DFT results

formula & symmetry & case & theory & remark & result & observed \\
\hline
SiGe$_2$ & P-6m2 & - & RPBE & doubtful: it includes the strain energy of another functional's geometry & formation energy 0.06 eV per atom & - \\
YInN2 & P4/mmm & on the lattice of YScN2 & PBEsol & - & bulk modulus 211 GPa & - \\
TaNbAl4 & P2 & on the lattice of TaNbSi4 & SCAN & - & density of states within about 0.4 eV of the Fermi level 0.667 states/eV per atom & - \\
ZnNiMg & Imma & - & PBE & doubtful: it includes the strain energy of another functional's geometry & formation energy -0.26 eV per atom & - \\
cubic titanium(IV) carbide & - & - & PET-MAD-S 1.6 (machine-learned potential) & - & shear modulus (Hill average) 177.7 GPa; Young's modulus (Hill average) 430.1 GPa; elastic constant C11 500.7 GPa; elastic constant C12 120.8 GPa; elastic constant C44 170.0 GPa; Poisson's ratio (Hill average) 0.210 & shear modulus 186 GPa (single crystal, 298 K), Young's modulus 460 GPa (cubic, ceramic, approximate), C11 513 GPa (single crystal, 298 K), C12 113 GPa (NaCl structure), C44 175 GPa (cubic, single crystal, 298 K), Poisson's ratio 0.19 (bulk value) \\
Pd$_2$CaAs$_2$ & I4/mmm & +3% biaxial strain in the (001) plane & r2SCAN & - & density of states within about 0.2 eV of the Fermi level 0.367 states/eV per atom; energy relative to the unstrained cell 10.94 meV/atom; mean in-plane stress, positive in tension 2.975 GPa & - \\
crednerite MnCuO$_2$ & - & +1.5% uniaxial strain along [010], other dimensions held & PBE & - & largest spin moment on one atom 3.662 μB & MnCuO2 (C2/m): ordered moment 3.03 μB (for Mn, roughly, at 4 K, by neutron diffraction, on a powder) \\
WMo3S8 & - & sheet, +3% uniaxial strain along a shortest lattice vector & GFN1-xTB (tight binding) & - & calculated smallest direct gap 1.427 eV & - \\
CdLi$_2$Ge & Fm-3m & - & PBEsol & - & density of states within about 0.2 eV of the Fermi level 0.327 states/eV per atom; mean Fermi velocity 8.801 10⁵ m/s & - \\
Ga$_2$NAs & P3m1 & +1% uniaxial strain along [11-20] & PBE & - & volume 17.5 Å³ per atom & - \\
W$_3$TaO$_8$ & Pmmm & -1.5% biaxial strain in the (100) plane & PBE & - & volume 11.2 Å³ per atom & - \\
diantimony pentaselenide & P2$_1$/c & - & r2SCAN & doubtful & mean electron effective mass 1.37 electron masses & - \\
Hg2PBr & R3m & - & SevenNet-l3i5 (machine-learned potential) & - & formation energy -0.15 eV per atom & - \\
Y$_3$C$_2$Br & P-3m1 & +1.5% biaxial strain in the (0001) plane & PET-OMat-S (machine-learned potential) & - & volume 20.2 Å³ per atom & - \\
AlBe$_2$N$_2$Cl & P-6m2 & - & PBE & - & lowest optical phonon at the zone centre (negative if imaginary) -132.7 cm⁻¹; mean electronic relative permittivity 5.106; long-wavelength refractive index (mean over directions) 2.260; birefringence (extraordinary less ordinary index) 0.105 & - \\
Nb$_2$TaK$_3$O$_9$ & P4mm & +3% uniaxial strain along [110] & MACE-MPA-0 (machine-learned potential) & - & energy relative to the unstrained cell 8.264 meV/atom; uniaxial stress, positive in tension 6.593 GPa & - \\